Crystal & Symmetry & Case & Theory & Remark & Result & lab value \\
\hline
In2NAs & #156 & - & PBEsol & without LO-TO splitting & top optical phonon 506 cm-1 & - \\
C40 TaSi2 & #181 & - & PBEsol & - & volume 14.3 Å³/atom & volume 14.47 Å³/atom (diffraction) \\
Cd2NiRh & #123 & - & MACE-MPA-0 (machine-learned potential) & doubtful: it relaxed to a cell whose proportions differ from the given one's by over 8% & lowest optical phonon at the zone centre (negative if imaginary) 62.68 cm⁻¹ & - \\
Ca2CuN2 & I4/mmm & - & PBEsol & without LO-TO splitting & top optical phonon 674 cm-1 & - \\
Co2B & #140 & - & r²SCAN+rVV10 & - & net moment 0.88 μB/atom & saturation moment per atom 0.5222 μB (single crystal, easy-axis spontaneous magnetization from Arrott-Belov plots) \\
PtK2S2 & #71 & - & PBEsol & - & volume 23.6 Å³/atom & volume 23.82 Å³/atom (diffraction) \\
Al2GaInP4 & #38 & +1% biaxial strain parallel to (001) & PBEsol & - & energy relative to the unstrained cell 1.468 meV/atom; mean in-plane stress, positive in tension 1.147 GPa & - \\
TiPt2S3Se3 & Cm & -2.25% biaxial strain in the (001) plane & r²SCAN+D3(BJ) & - & lattice constant a 17.61 Å; lattice constant b 3.493 Å; lattice constant c 5.877 Å; density 7.086 g/cm³; mean distance to the nearest neighbour 2.399 Å; shortest distance from S to its first shell of neighbours 2.315 Å & - \\
PtRbO6I & #149 & +0.8% biaxial strain parallel to (11-20) & HSE06 & - & calculated band gap 3.82 eV & - \\
GaAlN2 & #156 & 3:3 superlattice & PET-OMat-S+D3(BJ) (machine-learned potential) & - & volume 11.0 Å³/atom & - \\
MgAsSe3 & R-3 & - & MACE-MPA-0+D3(BJ) (machine-learned potential) & - & bulk modulus 27 GPa & - \\
GaInBP3 & #44 & - & r2SCAN & - & mean electron mass 0.34 m_e & - \\
K2AgSbO4 & I-4 & +2% biaxial strain in the (001) plane & HSE06 & - & calculated band gap 2.54 eV & - \\
Au3Rb2Cs & #123 & - & r2SCAN & - & calculated band gap 0.78 eV & - \\
VZr2N3 & #38 & keeping the Nb2VN3 lattice & PBEsol & - & mean distance to the nearest neighbour 2.134 Å; mean distance from the Zr site to its 6 nearest neighbours 2.200 Å & - \\
LaInAlGe2 & P3m1 & - & r2SCAN & - & lowest optical phonon at the zone centre (negative if imaginary) 79.56 cm⁻¹ & - \\
BaReN3 & Cmcm & on the lattice of BaMnN3 & r2SCAN & without LO-TO splitting & top optical phonon 1350 cm-1 & - \\
ThCr2Si2-type Co2LaP2 & - & at 6 GPa & r2SCAN & - & volume 15.2 Å³/atom & - \\
BiVSr3O8 & #160 & - & r2SCAN & doubtful: two programs disagree under PBEsol & birefringence (extraordinary less ordinary index) -0.029 & - \\
3R-WS2 & - & uniaxial strain ∥ [11-20]: +3.6%, transverse dimensions constant & LDA & - & energy relative to the unstrained cell 16.88 meV/atom; uniaxial stress, positive in tension 8.568 GPa & - \\
Rh3La2Ge & #166 & -3% biaxial strain parallel to (0001) & HSE06 & - & volume 18.2 Å³/atom & - \\
HgCd3STe3 & #6 & - & optB86b-vdW & doubtful: it includes the strain energy of another functional's geometry & energy of formation -0.33 eV/atom & - \\
AlTiH6 & #148 & keeping the CrAlH6 lattice & HSE03 & - & net moment 0.12 μB/atom & - \\
Al2GaYN4 & #25 & [010] axis strained uniaxially by +1.2% & DD-r²SCANH & - & calculated band gap 3.61 eV & - \\